First-principles data

Ba-Zn compound Ba3Zn4 [Immm, no. 71] | r²SCAN | bulk modulus 19 GPa
CaSc2Te4 [P2/m] | derived from AMSET without the carriers' screening of phonons (r2SCAN's bands fitted to HSE06's, with spin-orbit coupling), and from the phonons' Boltzmann equation (r2SCAN+rVV10) | peak figure of merit with holes at 300 K for the calculated lattice 0.0208
stannite CuZn2GaSe4 [I-42m] | derived from AMSET without the carriers' screening of phonons (r2SCAN's bands fitted to HSE06's, with spin-orbit coupling), and from the phonons' Boltzmann equation (r2SCAN+rVV10) | peak figure of merit with holes at 600 K for the lattice scaled from 300 K 0.176
calcite calcium carbonate | HSE | theoretical least direct gap 7.33 eV
calcium titanium tin oxide (CaTi2SnO6) [Pmn21, no. 31] | G0W0 from r2SCAN | theoretical excess of the least direct gap over the band gap by G0W0, before the exciton 0.00 eV
ilmenite cadmium titanate [R-3, no. 148] | HSE06+D3 | theoretical band gap 4.75 eV [experiment: CdTiO3 (R-3): band gap 4.0 eV (film, 151.04 nm, UV-Vis transmission)]
iron boride (Fe5B6) [Cmmm, no. 65] | r2SCAN+DMFT at 600 K with a fixed double counting | resistivity's change with a tenth of the assumed scattering rate 26 % | paramagnet's power factor at 600 K by DMFT 0.0 μW/(cm K²) | paramagnet's electronic thermal conductivity at 600 K by DMFT 14.5 W/(m K)
Zr5AlSn2 [I4/mcm], (100) surface | r²SCAN | work function 4.08 eV
Ce-Pt-Zn compound CePtZn [Pnma, no. 62] | r2SCAN+rVV10 | density 10.98 g/cm³ | energy above competing phases -52 meV/atom | cohesive energy 4.95 eV/atom | states at Fermi level 1.54 per eV per atom
YSAG (yttrium scandium aluminum garnet) | r2SCAN+rVV10 | volume 11.6 Å³/atom [experiment: volume 11.55 Å³/atom (diffraction)]
ZnCu2SiTe2Se2 [C2, no. 5], temperature: 300 | Boltzmann equation in r2SCAN | mean lattice thermal conductivity at 300 K by the Boltzmann equation in r2SCAN 3.77 W/(m K) | lattice thermal conductivity in its worst direction at 300 K by the Boltzmann equation in r2SCAN 3.30 W/(m K) | ratio of the best direction's lattice thermal conductivity to the worst's at 300 K by the Boltzmann equation in r2SCAN 1.28 | mean width of the phonons, as a share of their frequency, at 300 K by the Boltzmann equation in r2SCAN 2.76 % | share of the lattice thermal conductivity that is tunnelling between modes at 300 K by the Boltzmann equation in r2SCAN 2.97 %
Y-Hf-Ni compound YHfNi [Cmcm, no. 63], wavelength: 633, thickness: 10 | r2SCAN+rVV10, for the best-conducting or the mean polarisation (remark: above a zero of ε1 at 1.33 eV that is too damped to count) | energy of the lowest plasmon for the best-conducting or the mean polarisation 14.33 eV
Y4CN (201) surface [C2/m, no. 12] | r²SCAN | surface energy 1.13 J/m2
aluminum lead telluride (Al2PbTe) [I-42d, no. 122] | Boltzmann equation in r2SCAN+rVV10 | share of the lattice thermal conductivity that is tunnelling between modes at 300 K by the Boltzmann equation in r2SCAN 1.02 % | ratio of the best direction's lattice thermal conductivity to the worst's at 300 K by the Boltzmann equation in r2SCAN 1.20 | lattice thermal conductivity in its worst direction at 300 K by the Boltzmann equation in r2SCAN 7.01 W/(m K) | mean width of the phonons, as a share of their frequency, at 300 K by the Boltzmann equation in r2SCAN 1.02 % | mean lattice thermal conductivity in r2SCAN with dispersion forces at 300 K 7.94 W/(m K)
terbium osmium boride (Tb3OsB7) [Cmcm, no. 63] | r²SCAN | shear modulus 153 GPa | Young's modulus 359 GPa
GaCdSbTe [Pca21, no. 29], temperature: 600, bands: hse06, carriers: holes, doping: 19 | perturbation theory (r2SCAN) | electronic permittivity, as AMSET was given it 10.3